Simulation summary

Formula & Symmetry & Case & Functional & Remark & Result & observed \\
\hline
PtZn2Al & P6_3/mmc & - & GGA-PBEsol & - & density of states within about 0.2 eV of the Fermi energy 0.222 states/eV per atom & - \\
Ca2ZrS2Se2 & I4/mmm & at 2 GPa & DFT-LDA & - & density of states within about 0.2 eV of the Fermi energy 0.105 states/eV per atom & - \\
TaTiWMo5 & I4mm & - & GGA-PBEsol & - & density of states within about 0.2 eV of the Fermi energy 0.535 states/eV per atom & - \\
VMnFe & P4/nmm & - & GGA-PBEsol & - & density of states within about 0.2 eV of the Fermi energy 1.020 states/eV per atom; spin polarisation of the electronic states near the Fermi level 26.80 %; largest single-site spin moment (m_max) 1.917 Bohr magnetons; magnetocrystalline anisotropy energy E_MCA (positive favors an easy axis) 0.007 meV per atom; magnetocrystalline anisotropy energy density (positive for an easy axis) 0.099 MJ/m³; orbital magnetic moment of the most magnetic element 0.037 Bohr magnetons & - \\
Fe2BiO & I4_1/amd & - & GGA-PBEsol & - & density of states within about 0.2 eV of the Fermi energy 1.011 states/eV per atom; largest single-site spin moment (m_max) 2.337 Bohr magnetons & - \\
Zr3ReAl3Si2 & P-62m & +1% uniaxial strain along [0001] & DFT-LDA & - & density of states within about 0.2 eV of the Fermi energy 0.569 states/eV per atom & - \\
CuGaF4 & P-43m & at 4 GPa & WC & - & density of states within about 0.2 eV of the Fermi energy 1.317 states/eV per atom & - \\
FeCo2Ga4 & I4/mmm & -2.4% biaxial strain in the (001) plane & r²SCAN & doubtful & density of states within about 0.2 eV of the Fermi energy 0.260 states/eV per atom; spin polarisation of the electronic states near the Fermi level -36.24 %; largest single-site spin moment (m_max) 1.605 Bohr magnetons & - \\
Ni3Ag & Pmm2 & - & HISS & doubtful: the cell isn't fully relaxed & density of states within about 0.2 eV of the Fermi energy 0.237 states/eV per atom; spin polarisation of the electronic states near the Fermi level -9.14 %; largest single-site spin moment (m_max) 1.060 Bohr magnetons & - \\
MoIr2Co & Amm2 & - & r²SCAN & - & density of states within about 0.2 eV of the Fermi energy 0.532 states/eV per atom; spin polarisation of the electronic states near the Fermi level 20.44 %; Voigt–Reuss–Hill shear modulus 164.6 GPa; aggregate Young's modulus Y (VRH) 419.3 GPa; largest single-site spin moment (m_max) 1.569 Bohr magnetons; Poisson's ratio νH in the Hill approximation 0.274 & - \\
η-AuSn4 & Ccce & +1.5% shear strain between [010] and [001] & r²SCAN & - & density of states within about 0.2 eV of the Fermi energy 0.405 states/eV per atom; shear stress 0.159 GPa & - \\
UCoAl & P-62m & - & PBEsol+SOC & - & density of states within about 0.2 eV of the Fermi energy 1.501 states/eV per atom; largest single-site spin moment (m_max) 0.943 Bohr magnetons; maximum on-site orbital magnetic moment (absolute value) 0.954 Bohr magnetons & - \\
Mo2Sb3 & R-3c & - & GGA-PBEsol & - & density of states within about 0.2 eV of the Fermi energy 0.973 states/eV per atom; Voigt–Reuss–Hill shear modulus 20.65 GPa; aggregate Young's modulus Y (VRH) 58.10 GPa; elastic stiffness c11 108.0 GPa; elastic stiffness c12 104.9 GPa; elastic stiffness c13 118.3 GPa & - \\
CaMg3La2Pt4 & C222 & - & HSE & - & density of states within about 0.2 eV of the Fermi energy 0.427 states/eV per atom & - \\
Zn2Al2Te5 & P-3m1 & - & rev-vdW-DF2 & - & density of states within about 0.2 eV of the Fermi energy 0.199 states/eV per atom & - \\
h-ZrRuP & P-62m & - & rSCAN & - & density of states within about 0.2 eV of the Fermi energy 0.618 states/eV per atom & - \\
VFeAs2 & Pmc2_1 & - & r²SCAN & - & density of states within about 0.2 eV of the Fermi energy 0.384 states/eV per atom; spin polarisation of the electronic states near the Fermi level 27.89 %; Voigt–Reuss–Hill shear modulus 85.46 GPa; aggregate Young's modulus Y (VRH) 207.6 GPa; largest single-site spin moment (m_max) 1.948 Bohr magnetons; Poisson's ratio νH in the Hill approximation 0.214 & - \\
MnRh4CuGa2 & P4/mmm & - & DFT-LDA & - & density of states within about 0.2 eV of the Fermi energy 0.741 states/eV per atom; spin polarisation of the electronic states near the Fermi level 57.28 %; largest single-site spin moment (m_max) 3.025 Bohr magnetons & - \\
V2WFe & Fm-3m & - & GGA-PBEsol & - & density of states within about 0.2 eV of the Fermi energy 0.610 states/eV per atom; Voigt–Reuss–Hill shear modulus 120.1 GPa; aggregate Young's modulus Y (VRH) 311.6 GPa; elastic stiffness c11 470.7 GPa; elastic stiffness c12 149.1 GPa; elastic stiffness c44 98.61 GPa & - \\
UFeGa & P-62m & - & r²SCAN & doubtful & density of states within about 0.2 eV of the Fermi energy 1.188 states/eV per atom; spin polarisation of the electronic states near the Fermi level 51.72 %; largest single-site spin moment (m_max) 2.357 Bohr magnetons & - \\
Y4CoCuS2 & Amm2 & +3% biaxial strain in the (001) plane, other dimensions held & TM & - & density of states within about 0.2 eV of the Fermi energy 0.672 states/eV per atom & - \\
NbB2 & P6/mmm & on the lattice of WB2 & HSE & - & density of states within about 0.2 eV of the Fermi energy 0.286 states/eV per atom; average vF 10.13 10⁵ m/s; Voigt–Reuss–Hill shear modulus 235.6 GPa; aggregate Young's modulus Y (VRH) 583.1 GPa; elastic stiffness c11 755.5 GPa; elastic stiffness c12 144.4 GPa & unstrained NbB2 (P6/mmm): Young's modulus = 539 GPa (powder) \\
RhNi2Cu2Al5 & P4mm & +1% biaxial strain in the (001) plane & DFT-LDA & - & density of states within about 0.2 eV of the Fermi energy 0.364 states/eV per atom & - \\
Mo2VTe6 & C2/m & - & r²SCAN+rVV10 & - & density of states within about 0.2 eV of the Fermi energy 0.412 states/eV per atom; spin polarisation of the electronic states near the Fermi level 28.83 %; largest single-site spin moment (m_max) 1.937 Bohr magnetons & - \\
TaNbN & P4/nmm & - & LAK & - & density of states within about 0.2 eV of the Fermi energy 0.539 states/eV per atom & - \\
MgPt4PdSb & P4/mmm & +1.5% biaxial strain in the (001) plane, other dimensions held & rev-vdW-DF2 & - & density of states within about 0.2 eV of the Fermi energy 0.398 states/eV per atom & - \\
Ta6PtAl & Pm-3 & - & HSE & - & density of states within about 0.2 eV of the Fermi energy 0.684 states/eV per atom & - \\
Ga3BN3Sb & Cm & at 9 GPa & r²SCAN & - & density of states within about 0.2 eV of the Fermi energy 0.202 states/eV per atom & - \\
CsCl-type TiRu & - & -1.5% uniaxial strain along [111], other dimensions held & TPSS & - & density of states within about 0.2 eV of the Fermi energy 0.262 states/eV per atom; average vF 6.961 10⁵ m/s; energy relative to the unstrained structure 4.473 meV per atom; σ (uniaxial, tension positive) -5.736 GPa & - \\
MoRu & R-3m & on the lattice of MoAg & rSCAN & - & density of states within about 0.2 eV of the Fermi energy 1.198 states/eV per atom; average vF 4.584 10⁵ m/s & - \\
MoCo3 & Pmmn & - & GGA-PBEsol & - & density of states within about 0.2 eV of the Fermi energy 0.927 states/eV per atom; spin polarisation of the electronic states near the Fermi level -10.90 %; largest single-site spin moment (m_max) 0.649 Bohr magnetons & - \\
Zr2PtNi3Si4 & P-4m2 & - & r²SCAN & - & density of states within about 0.2 eV of the Fermi energy 0.432 states/eV per atom; Voigt–Reuss–Hill shear modulus 77.12 GPa; aggregate Young's modulus Y (VRH) 203.8 GPa; elastic stiffness c11 287.4 GPa; elastic stiffness c12 114.0 GPa; elastic stiffness c13 157.1 GPa & - \\